{"formula": "(001)-oriented Ni₃Al₄ surface", "sg": "C2/m, monoclinic", "case": "13.5 Å thick", "xc": "AM05", "remark": "doubtful: it includes the strain energy of another functional's geometry", "surface energy [J/m2]": 1.77}
{"formula": "(110)-oriented K₃GaP₂ surface", "sg": "C2/c, monoclinic", "case": "14.6 Å thick", "xc": "optB88-vdW", "electron affinity [eV]": 2.56}
{"formula": "(100)-oriented VCrPt₄ surface", "sg": "C2/m, monoclinic", "case": "16.8 Å thick", "xc": "DFT-PBE", "remark": "not the ground state", "net moment [μB/atom]": 0.38}
{"formula": "ZrTiO4", "sg": "I-4m2", "case": "(100) surface, 5.9 Å film", "expt.": "bulk ZrTiO4 (alloy, Pbcn): band gap 3.65 eV (diffuse reflectance at room temperature)", "xc": "HSEsol", "theoretical band gap [eV]": 4.11}
{"formula": "Ge₃Si₃N₈", "sg": "C2, monoclinic", "case": "neutral vacant N site (Va_N) (site 4 of 4), 28-atom simulation cell, with respect to the elemental phases", "xc": "r²SCAN+D3(BJ)", "remark": "doubtful: it includes the strain energy of another functional's geometry", "defect formation energy [eV]": 3.91}
{"formula": "MgLiP", "sg": "P-62m", "expt.": "MgLiP (F-43m): optical gap 2.43 eV (taken as a direct gap, at an unstated temperature)", "xc": "r²SCAN0", "theoretical widest gap near the Fermi level [eV]": 1.848, "theoretical gap between filled and empty levels [eV]": 1.848}
{"formula": "Ga₃Te₂Se", "case": "two-dimensional (2D) nanosheet", "xc": "DFT-PBE", "remark": "doubtful", "ionization energy [eV]": 5.23}
{"formula": "B20 MnSi", "sg": "P2₁3, cubic", "expt.": "a = 4.556 Å (B20 cubic, 300 K), density 5.9 g/cm³ (cubic)", "xc": "DFT-PBE", "lattice constant a [Å]": 4.528, "density [g/cm³]": 5.938, "mean distance to the nearest neighbour [Å]": 2.287, "shortest distance between two atoms [Å]": 2.287}
{"formula": "(100)-oriented GdPd₂P₂ surface", "sg": "I4/mmm, tetragonal", "case": "8.2 Å thick", "xc": "DFT-PBE", "surface energy [J/m2]": 1.13}
{"formula": "KRbAgAlF₆", "sg": "F-43m, cubic", "xc": "r²SCAN+D3(BJ)", "mean electronic relative permittivity": 2.187, "long-wavelength refractive index (mean over directions)": 1.479, "birefringence (extraordinary less ordinary index)": 0.000}
{"formula": "wurtzite CdSe", "sg": "P63mc", "expt.": "a = 4.299, c = 7.011 Å (wurtzite)", "xc": "DFT (r2SCAN)", "lattice constant a [Å]": 4.344, "lattice constant c [Å]": 7.085}
{"formula": "ScAlN2", "sg": "P3m1", "case": "Se substituting for N (site 2 of 6), 1 in 18", "xc": "DFT-PBE", "remark": "doubtful: it includes the strain energy of another functional's geometry", "substitution energy [eV]": 3.46}
{"formula": "(11-20)-oriented InGaP₂ surface", "sg": "P3m1, trigonal", "case": "10.0 Å thick", "xc": "DFT-PBEsol", "surface energy [J/m2]": 0.61}
{"formula": "TaWS₂Se₂", "sg": "P3m1, trigonal", "xc": "DFT (r2SCAN)", "density of states within about 0.4 eV of the Fermi level [states/eV per atom]": 0.337}
{"formula": "(11-20)-oriented RuCoNi surface", "sg": "P3m1, trigonal", "case": "3.9 Å thick", "xc": "DFT-PBE", "work function [eV]": 4.38}
{"formula": "V₂O₅", "case": "film, in (010) orientation,, ~12 Å thick", "xc": "DFT-PBE", "electron affinity [eV]": 5.42}
{"formula": "GaSe", "sg": "P-6m2", "case": "neutral Ga-on-Se antisite (site 1 of 2), 32-atom cell, Ga-rich", "xc": "PBE+D3", "remark": "doubtful: it includes the strain energy of another functional's geometry", "defect formation energy [eV]": 1.56}
{"formula": "Y₂Sc₂InN₅", "sg": "R3m, rhombohedral", "case": "substitutional Hg impurity at the In site (Hg_In), on 1 of 4 sublattice sites", "xc": "DFT (r2SCAN)", "remark": "doubtful", "substitution energy [eV]": 3.63}
{"formula": "Ta2NbIr", "sg": "Fm-3m", "case": "W substituting for Nb, 1 in 8", "xc": "DFT (r2SCAN)", "density of states within about 0.4 eV of the Fermi level [states/eV per atom]": 0.474}
{"formula": "SrCuP", "sg": "P6₃/mmc, hexagonal", "case": "neutral vacant Cu site (Va_Cu), 24-atom simulation cell, with respect to the elemental phases", "xc": "PBE+D3", "remark": "doubtful: it includes the strain energy of another functional's geometry", "defect formation energy [eV]": 0.65}
{"formula": "(010)-oriented Pb₂TiSnO₆ surface", "sg": "Amm2, orthorhombic", "case": "16.0 Å thick", "xc": "DFT-PBE", "mean distance to the nearest neighbour [Å]": 2.039, "distance between the film's outermost nuclei [Å]": 15.85, "shortest distance between two atoms [Å]": 1.763}
{"formula": "(0001)-oriented hcp Tc surface", "case": "4.4 Å thick", "xc": "DFT-PBE", "density of states within about 0.2 eV of the Fermi level [states/eV per atom]": 1.131}
{"formula": "Sn4S5Te3", "sg": "Pm", "xc": "PBE+D3(BJ)", "mean distance from Te to its 3 nearest neighbours [Å]": 2.926}
{"formula": "(11-20)-oriented TaNbCP surface", "sg": "P-6m2, hexagonal", "case": "6.1 Å thick", "xc": "SevenNet-l3i5 (machine-learned potential)", "remark": "doubtful: the cells may differ in a second way, such as a distortion that only some of them made, so their differences needn't come from the stated change", "surface energy [J/m2]": 0.72}
{"formula": "GeBiSbTe₄", "sg": "R3m, rhombohedral", "xc": "rev-vdW-DF2", "lattice constant a [Å]": 4.325, "lattice constant c [Å]": 41.18, "density [g/cm³]": 6.823, "mean distance to the nearest neighbour [Å]": 3.030, "mean spacing of the layers [Å]": 13.73}
{"formula": "(110)-oriented TiAuCu₂ surface", "sg": "P4/mmm, tetragonal", "case": "6.7 Å thick", "xc": "DFT-PBEsol", "net moment [μB/atom]": 0.15}
{"formula": "FeCo4", "sg": "C2/m", "case": "(100) surface, 10.7 Å film", "xc": "DFT-PBE", "remark": "doubtful: it includes the strain energy of another functional's geometry", "surface energy [J/m2]": 2.83}
{"formula": "(010)-oriented MgCoF₄ surface", "sg": "Cmmm, orthorhombic", "case": "13.2 Å thick", "xc": "CHGNet 0.3.0 (machine-learned potential)", "surface energy [J/m2]": 0.43}
{"formula": "(001)-oriented W₂Mo surface", "sg": "I4/mmm, tetragonal", "case": "18.9 Å thick", "xc": "DFT-PBEsol", "density of states within about 0.2 eV of the Fermi level [states/eV per atom]": 0.790}
{"formula": "HfSeTe", "sg": "P3m1, trigonal", "case": "two-dimensional (2D) nanosheet, 2-layer stack", "xc": "r²SCAN+D3(BJ)", "mean distance to the nearest neighbour [Å]": 2.736, "height between the outermost atoms [Å]": 9.809, "mean spacing of the layers [Å]": 6.525}
{"formula": "CoTi", "sg": "Pm-3m", "case": "(110) surface, 6.2 Å film", "xc": "DFT-PBE", "remark": "doubtful", "density of states within about 0.2 eV of the Fermi level [states/eV per atom]": 0.782}
{"formula": "NbW2MoSe8", "sg": "Pmm2", "xc": "PBE+D3(BJ)", "lattice constant a [Å]": 3.315, "lattice constant b [Å]": 12.62, "lattice constant c [Å]": 5.741}